Simulation summary

## MgYPd₄SnPb [C2/m, no. 12], 20 GPa
PET-OMat-S (machine-learned potential) results
volume: 16.5 Å³ per atom

## Zr₂ScN [P6₃/mmc, no. 194]
SevenNet-0 (machine-learned potential) results
volume: 18.8 Å³ per atom

## AgCuIn₂Te₄ [I-4, no. 82]
PBEsol results
volume: 31.3 Å³ per atom

## TaWMo4CuIr [Pmm2], +1% biaxial strain in the (010) plane
PBEsol results
volume: 15.3 Å³ per atom

## γ-silicon nitride [Fd-3m, no. 227], -1.6% strain applied along the [110] axis
HSE06 results
volume: 8.1 Å³ per atom
measured: unstrained Si3N4 (P63/m): volume 10.39 Å³/atom (150 K, diffraction)

## Cs₂NaRhF₆ [Fm-3m, no. 225]
HSE06 results
volume: 17.0 Å³ per atom

## Ti₂NbTe₄ [C2/m, no. 12], (001) plane strained biaxially by +1.5%
PET-OMat-S (machine-learned potential) results
volume: 25.0 Å³ per atom

## Cu₂GeS₂Te [Imm2, no. 44]
HSE06 results
volume: 21.2 Å³ per atom

## Zr₃Rh₂PdAlIn₂ [Amm2, no. 38], (001) plane strained biaxially by -1%
PBEsol results
volume: 17.9 Å³ per atom

## Nb₂Fe₃Co [P6₃/mmc, no. 194], 4 GPa
MACE-MPA-0 (machine-learned potential) results
volume: 12.9 Å³ per atom

## C11b U₂Mo
PBEsol+D3(BJ)-ATM+SOC results
volume: 17.8 Å³ per atom

## L21 MnCo₂Sn
r²SCAN results
volume: 13.2 Å³ per atom
measured: volume 13.57 Å³/atom (diffraction)

## MnP-type molybdenum monoarsenide [Pnma, no. 62], +0.75% strain applied along the [010] axis
r2SCAN+rVV10 results
volume: 16.2 Å³ per atom

## rokühnite (H₄FeO₂Cl₂)
r²SCAN results
volume: 12.3 Å³ per atom
measured: volume 12.57 Å³/atom (diffraction)

## MoCo₃Si₅ [P3m1, no. 156]
PET-OMat-S (machine-learned potential) results
volume: 13.3 Å³ per atom

## Ga2Al4AsP5 [P3m1]
PET-OMAD-S (machine-learned potential) results
volume: 20.7 Å³ per atom